Computed values

Q: What does HSE06@PBE give for tetragonal AlCdS<sub>4</sub>Sb [#82]?
A: The theoretical smallest direct gap is 2.080 eV.

Q: What does DFT (PBEsol) give for monoclinic B<sub>2</sub>InN<sub>2</sub>P [#8]?
A: The mean distance from the In site to its 2 nearest neighbours is 2.026 Å.

Q: What does r2SCAN meta-GGA give for hexagonal C<sub>2</sub>SiSn [#186]?
A: The mean electron effective mass is 0.35 electron masses.

Task: estimate the DFT (PBEsol) result for monoclinic Fe<sub>3</sub>Nd<sub>2</sub>Ru<sub>3</sub>Si<sub>4</sub> [#10].
Answer: mean distance from the Nd site to its 20 nearest neighbours 3.224 Å

Q: What does MACE-MPA-0 (machine-learned potential) give for Mg3SeTe2 [P3m1] (remark: without LO-TO splitting)?
A: The highest zone-center phonon frequency is 280 cm⁻¹.

Task: estimate the r2SCAN meta-GGA result for monoclinic CCa<sub>4</sub>I<sub>2</sub>Se [#12] (remark: doubtful: it includes the strain energy of another functional's geometry).
Answer: formation energy -1.4 eV per atom

Task: estimate the PBE+D3(BJ) result for tetragonal CuO<sub>2</sub>Sn [#99].
Answer: mean distance to the nearest neighbour 2.028 Å, lattice constant a 3.836 Å and mean distance from the Cu site to its 4 nearest neighbours 1.950 Å

Q: What does DFT (PBE) give for rhombohedral CrO<sub>12</sub>W<sub>3</sub> [#148] (in the W<sub>3</sub>MoO<sub>12</sub> lattice) (remark: doubtful)?
A: The theoretical band gap is 0.0 eV.

Task: estimate the optB88-vdW result for scheelite-type AgTcO4 [I41/a] (+2% uniaxial strain along [001]).
Answer: hole mass (harmonic mean over directions) 2.142 m_e

Task: estimate the DFT (PBEsol) result for TaNb2CN2 [P3m1] (+1.5% biaxial strain in the (0001) plane).
Answer: strain normal to the (0001) plane -0.471 %

Q: What does DFT (PBE) give for BaHfS3 [P3m1]?
A: The mean electron effective mass is 0.91 electron masses.

Q: What does PBE+D3(BJ) give for a sheet of Sb2Te3?
A: The ionization potential is 5.0 eV.

Q: What does DFT (PBEsol) give for orthorhombic AlGa<sub>2</sub>N<sub>3</sub> [#71] ([100] axis strained uniaxially by -1%)?
A: The energy relative to the unstrained cell is 1.247 meV/atom and the uniaxial stress, positive in tension is -4.427 GPa.

Task: estimate the PBE0 result for InS [P63/mmc].
Answer: theoretical smallest direct gap 2.341 eV
Experimentally, InS (orthorhombic, Pnnm) has a smallest direct gap of 2.58 eV (single crystal, 10 K, optical absorption).

Q: What does DFT (PBEsol) give for orthorhombic CsLiO [#63]?
A: The transverse speed of sound in a polycrystal is 1.171 km/s and the elastic Debye temperature is 134.5 K.

Task: estimate the DFT (PBEsol) result for monoclinic GeNiPtSi [#6].
Answer: formation energy -0.6 eV per atom

Q: What does DFT-LDA give for monoclinic AsNb<sub>4</sub>P<sub>3</sub> [#9] (ordered Cc structure with 50% unlike-atom pairs) (remark: doubtful: it includes the strain energy of another functional's geometry)?
A: The formation energy is -1.0 eV per atom.

Q: What does DFT (PBEsol) give for cubic BaFe<sub>2</sub>LaO<sub>6</sub> [#225] (spins antiparallel between neighbouring (111) planes)?
A: The net magnetic moment is 0.0 μB per atom.

Q: What does DFT (PBEsol) give for hexagonal PTi [#194]?
A: The volume is 15 Å³ per atom.

Task: estimate the r2SCAN+D3(BJ) result for orthorhombic BiNaS<sub>2</sub> [#66].
Answer: formation energy -1.0 eV per atom

Task: estimate the PET-OMat-S (machine-learned potential) result for rock-salt CaSe.
Answer: volume 27 Å³ per atom

Q: What does DFT (PBEsol) give for NaYbTe2 [R-3m]?
A: The density is 6.277 g/cm³, the mean distance to the nearest neighbour is 3.061 Å, the lattice constant a is 4.301 Å, the lattice constant c is 22.36 Å and the mean distance from the Te site to its 6 nearest neighbours is 3.107 Å.

Q: What does SevenNet-l3i5 (machine-learned potential) give for cubic ClFNa<sub>6</sub>O<sub>8</sub>Te<sub>2</sub> [#225]?
A: The shear modulus (Hill average) is 13.92 GPa, the Young's modulus (Hill average) is 36.19 GPa, the elastic constant C11 is 46.19 GPa, the elastic constant C12 is 22.03 GPa, the elastic constant C44 is 15.31 GPa and the Poisson's ratio (Hill average) is 0.300.

Q: What does LAK give for Mg4OsN4 [P-43m] (remark: doubtful: it includes the strain energy of another functional's geometry)?
A: The formation energy is 0.0 eV per atom.

Q: What does DFT-LDA give for cubic AlBa<sub>2</sub>O<sub>6</sub>Ta [#225] (initial structure: R-3)?
A: The energy relative to the Fm-3m structure is 0.01 meV/atom, the Poisson's ratio (Hill average) is 0.254, the longitudinal speed of sound in a polycrystal is 6.603 km/s, the transverse speed of sound in a polycrystal is 3.793 km/s and the elastic Debye temperature is 543.8 K.

Task: estimate the DFT (PBEsol) result for orthorhombic BFeNi [#46] ([010] axis strained uniaxially by -1.2%).
Answer: lattice constant a 4.200 Å, lattice constant b 4.927 Å, lattice constant c 4.979 Å, density 8.080 g/cm³, mean distance to the nearest neighbour 2.112 Å and shortest distance from Fe to its first shell of neighbours 2.115 Å

Q: What does PBE+D3(BJ) give for chalcopyrite As<sub>2</sub>GeZn ([001] axis strained uniaxially by +0.5%)?
A: The energy relative to the unstrained cell is 0.104 meV/atom and the uniaxial stress, positive in tension is 0.349 GPa.

Q: What does DFT (PBEsol) give for wurtzite InN (biaxially strained by +3% in the (0001) plane, cell otherwise fixed)?
A: The mean distance to the nearest neighbour is 2.194 Å, the shortest distance from In to its first shell of neighbours is 2.194 Å and the longest distance from In to its first shell of neighbours is 2.201 Å.

Q: What does SCAN give for DyTaO4 [P2/c] (-3% uniaxial strain along [010]) (remark: not the ground state)?
A: The net magnetic moment is 0.8 μB per atom.

Q: What does rev-vdW-DF2 give for 6R-I<sub>2</sub>Pb?
A: The volume is 43 Å³ per atom.
Experimentally, I2Pb (R-3m) has a volume of 41.84 Å³/atom (diffraction).

Q: What does DFT (PBE) give for rhombohedral HgS<sub>2</sub>Zn [#160] (under biaxial strain of +1% in the (0001) plane)?
A: The energy relative to the unstrained cell is 1.234 meV/atom and the mean in-plane stress, positive in tension is 0.955 GPa.

Q: What does HSE06 hybrid DFT give for a free-standing 2D crystal of BiGeS<sub>4</sub>Sb?
A: The ionization potential is 6.3 eV.